Calculated properties

r²SCAN predicts that MgPd₂As (Fm3̄m, #225) (same cell size and shape as MgPd₂Sb) has an average nearest-neighbor distance of 2.810 Å and an average As-site bond length (8 nearest neighbors) of 2.810 Å.
r²SCAN predicts that TaMoSi (Cmcm) has a mass per unit volume of 10.81 g/cm³, an average nearest-neighbor distance of 2.560 Å, a lattice parameter along the a axis of 3.788 Å, a lattice parameter b of 9.439 Å, a c of 5.242 Å and an average Mo-site bond length (6 nearest neighbors) of 2.559 Å.
HSE gives ordered Cs₀.₅RbK₀.₅S (P4̄m2, #115) (+3.6% [100] uniaxial strain) a calculated E_g^dir of 2.887 eV.
r²SCAN gives La₃YO₄F₄ (I4mm, #107) (remark: doubtful) a conduction-band effective mass of 2.31 m_e.
PBEsol+DMFT predicts that Mn₂CoGa (F4̄3m, #216) (+1.6% biaxial strain parallel to (111)) has a maximum PM-phase persistent d-shell moment of 3.346 Bohr magnetons and a max. instantaneous d moment of 3.554 Bohr magnetons.
GGA-PBEsol predicts that Ba₂Ni₂In (R3̄m, #166) (remark: without LO-TO splitting) has a top zone-centre optical mode of 217 cm^-1.
r²SCAN gives KInCl₃ (R3, #146) (-0.5% biaxial strain parallel to (0001)) a (0001) out-of-plane strain of 1.005 %.
HSE predicts that YPdRhGe₂ (I4̄m2, #119) has a K_0 of 131 GPa.
HSE predicts that ordered Sn₀.₂Si₀.₇Ge₀.₁ (Cm, #8) has a conduction-band effective mass of 0.26 m_e.
vdW-DF2 predicts that Sr₄Ag (Pm3̄m, #221) has an E_form of -0.18 eV/atom.
Measurements on SrTiO3 (I4/mcm) find a band gap of 3.26 eV (perovskite, single crystal, 3 K, optical absorption). MS-B86bl gives tetragonal strontium titanium trioxide a calculated electronic band gap of 2.18 eV.
GGA-PBEsol gives ordered LaAl₀.₅In₀.₅O₃ (P2₁/c, #14) an E_form of -2.95 eV/atom.